Calculations on rhombohedral La2NiMnO6 (R-3) with r²SCAN+U yield a theoretical band gap Eg of 1.83 eV. As measured, La2NiMnO6 (P21/c) has a band gap of 1.4 eV.

With r²SCAN+rVV10, we obtain for Mn₂TeI₂ (P3̄m1) a theoretical band gap Eg of 1.65 eV.

With vdW-DF3-opt2, we obtain for SnGeO₂ (Pc) a theoretical band gap Eg of 1.82 eV.

Calculations on Ruddlesden–Popper NaLaTiO₄ with HSE06 yield a theoretical band gap Eg of 4.25 eV.

With HSE06, we obtain for lutetium oxide chloride (P4/nmm) a theoretical band gap Eg of 6.48 eV.

Calculations on NaLi2Sb (Fm-3m) with HSE06 yield a theoretical band gap Eg of 1.23 eV.

Calculations on RbK₂GdV₂O₈ (P3̄m1) with r²SCAN yield a theoretical band gap Eg of 3.77 eV.

With PBE, we obtain for Y₂Ir₂I (P6̄m2) a theoretical band gap Eg of 0.00 eV.

With HSE06+D3, we obtain for CdInAlTe₄ (I4̄) a theoretical band gap Eg of 1.73 eV.

With DD-r²SCANH with spin-orbit coupling, we obtain for Tl₂Cu₂SiS₄ (Ibam) a theoretical band gap Eg of 1.62 eV.

Calculations on Rb₂CdBr₆ (P2₁/c) with HSE06 yield a theoretical band gap Eg of 2.66 eV.

With HSE06, we obtain for MgHgO₂ (R3̄m) a theoretical band gap Eg of 3.21 eV.

With HSE06, we obtain for Li₂SnSe₃ (Cc) a theoretical band gap Eg of 2.20 eV.

Calculations on ThRu2SiP (P4/mmm) with r²SCAN yield a theoretical band gap Eg of 0.00 eV.

With r²SCAN, we obtain for KLi₅Nb₆O₁₂ (P31m) a theoretical band gap Eg of 0.77 eV.

Calculations on SrPb(BO3)2 (R-3) with HSE06 yield a theoretical band gap Eg of 3.67 eV.

Calculations on CeThN3H (P3m1) with r²SCAN+rVV10 yield a theoretical band gap Eg of 1.23 eV.

With r²SCAN+rVV10, we obtain for Cs₃ScICl₅ (C2/c) a theoretical band gap Eg of 3.50 eV.

Calculations on barium zinc oxide (P3₁21) with HSE06 yield a theoretical band gap Eg of 3.98 eV.

With r²SCAN, we obtain for Ac8(AsO3)7(AsO4) (Pm) a theoretical band gap Eg of 2.91 eV.

Calculations on GdFeO3-type NaPaO₃ with HSE06 yield a theoretical band gap Eg of 5.10 eV.

Calculations on Cs₂PdI₄ (P4/mmm) with HSE06 yield a theoretical band gap Eg of 1.87 eV.

Calculations on potassium tin trichloride (Pnma) with DD-RSH-CAM with spin-orbit coupling yield a theoretical band gap Eg of 4.90 eV.

With HSE06, we obtain for LiMg₆Zn₂ScO₁₀ (C2/m) a theoretical band gap Eg of 5.53 eV.